Computed values

chalcopyrite GaAgS₂ [I4̄2d] (biaxially strained by +3% in the (001) plane) was studied in PBE, where its E(ε) − E(0) equals 6.930 meV atom⁻¹ and its average in-plane stress (tensile positive) equals 1.667 GPa.

Al₃P₂As [Pmn2₁] was studied in PBE, where its E_f equals -0.6 eV atom⁻¹.

Within PBE, a 2D sheet of Bi₂Se₂Te (biaxial in-plane strain ε = +1.5%) is found to have a calculated E_gap of 1.0 eV.

WRuIr2O8 [Cmmm] (-0.5% biaxial strain in the (010) plane) was studied in r2SCAN, where its density of states N(E) averaged over approximately EF ± 0.4 eV equals 0.335 states/eV per atom.

Pb₂Cs₂Br₃I₃ [Pmmm] was studied in PBE (remark: doubtful: it includes the strain energy of another functional's geometry), where its E_f equals -1.4 eV atom⁻¹.

Within r2SCAN, HfSSe [P3m1] (biaxially strained by +0.5% in the (0001) plane) is found to have a calculated minimum direct energy gap of 1.921 eV.

Within HSE06, wurtzite LaN [P6₃mc] is found to have a calculated E_gap of 2.2 eV.

MnS [P6₃/mmc] (P = 7.5 GPa) was studied in PET-OMat-S (machine-learned potential), where its mean atomic volume equals 14 Å³ per atom. Experimentally, MnS (F-43m) at ambient pressure has a volume of 21.95 Å³/atom (diffraction).

Within PET-OMAD-S (machine-learned potential), α-Sn [Fd3̄m] is found to have a mean atomic volume of 35 Å³ per atom. Measurements on Sn (Fd-3m) find a volume of 34.19 Å³/atom (diffraction).

NbTiO₄ [Cmmm] was studied in PBE+rVV10L, where its density of states N(E) averaged over approximately EF ± 0.2 eV equals 0.578 states/eV per atom.

NiMnP [P6̄2m] (biaxially strained by +3% in the (0001) plane) was studied in LDA, where its mean atomic volume equals 11 Å³ per atom.

Within SevenNet-l3i5 (machine-learned potential), In2GeSiO7 [Cm] is found to have a lowest zone-center optical phonon frequency (negative if imaginary) of 96.16 1/cm.

Within PBE, Si5C3Ge2 [R3m] is found to have a density of states N(E) averaged over approximately EF ± 0.2 eV of 0.225 states/eV per atom.

γ-Si₃N₄ [Fd3̄m] was studied in WC, where its mean atomic volume equals 8 Å³ per atom. As measured, Si3N4 (P63/m) has a volume of 10.39 Å³/atom (200 K, diffraction).

Sn2ScTaO6 [P4/mmm] was studied in PBE, where its ρ equals 6.833 g/cm^3, its mean nearest-neighbour (NN) spacing equals 2.150 angstrom, its a equals 4.066 angstrom, its c-axis lattice parameter equals 8.223 angstrom and its Sc-site bond length averaged over the 6 nearest neighbours equals 2.066 angstrom.

InScN₂ [P4/mmm] (uniaxially strained by -0.75% along [001]) was studied in PBEsol, where its mean strain normal to the load axis equals 0.211 %.

Within PET-OMat-S (machine-learned potential), PbZnS2 [P3m1] is found to have a mean atomic volume of 27 Å³ per atom.

Ba3ZrOsO7 [I4mm] was studied in PBEsol, where its mean atomic volume equals 15 Å³ per atom.

diamond (C) (uniaxially strained by -1.5% along [110]) was studied in PBEsol, where its total (electronic + ionic) dielectric constant equals 6. Experiment gives unstrained C (Fd-3m) a static permittivity of 5.7 (roughly).

PtMnGe [P6₃/mmc] was studied in r2SCAN, where its net magnetization equals 1.4 μB per atom. Measurements on PtMnGe (P-62c) find a saturation moment per atom of 1.1 μB (powder, 1.8 K, SQUID magnetometry).

rock-salt GaN [Fm-3m] was studied in LDA, where its ρ equals 7.585 g/cm^3, its mean nearest-neighbour (NN) spacing equals 2.093 angstrom, its a equals 4.185 angstrom and its shortest Ga–X distance (X any atom) equals 2.093 angstrom. When GaN (wurtzite, P63mc) is measured, the density is 6.15 g/cm³.

Within LDA, AuNaTe [P4/nmm] (remark: without LO-TO splitting) is found to have a highest Γ-point phonon frequency of 176 1/cm.

ReMoS₄ [P6̄m2] was studied in rev-vdW-DF2, where its net magnetization equals 0.1 μB per atom.

ScInAlN3 [P3m1] (-3% uniaxial strain along [1-100]) was studied in PET-OMAD-S (machine-learned potential), where its E(ε) − E(0) equals 10.63 meV atom⁻¹ and its uniaxial stress (tension positive) equals -10.94 GPa.

Nb8Ni2SnSi [P422] was studied in PBE, where its density of states N(E) averaged over approximately EF ± 0.4 eV equals 0.862 states/eV per atom.

ZnCdSeTe [P3m1] was studied in PBE, where its lowest zone-center optical phonon frequency (negative if imaginary) equals 38.00 1/cm.

Within PET-OMat-S (machine-learned potential), MoWN₂ [P3̄m1] is found to have an E_f of -0.4 eV atom⁻¹.

Within PBEsol, GaIn₂ScN₄ [Cm] (P = 2.5 GPa) is found to have a mean atomic volume of 14 Å³ per atom.

NbSi₂CGe₂ [P3m1] was studied in PBE, where its E_f equals 0.3 eV atom⁻¹.

Within r2SCAN, Al₄CoPt₃ [R3] is found to have a mean atomic volume of 14 Å³ per atom.

Within PBEsol, fcc Ir [Fm3̄m] is found to have a bulk modulus K of 386 GPa. Experimentally, it has a bulk modulus of 383 GPa (fcc, powder, 300 K, diamond-anvil cell x-ray diffraction).

Within PBE, corundum-type Ti₂O₃ [R3̄c] is found to have an E_f of -2.9 eV atom⁻¹. Experimentally, it has a formation enthalpy of -1520.9 kJ/mol (β, 298 K).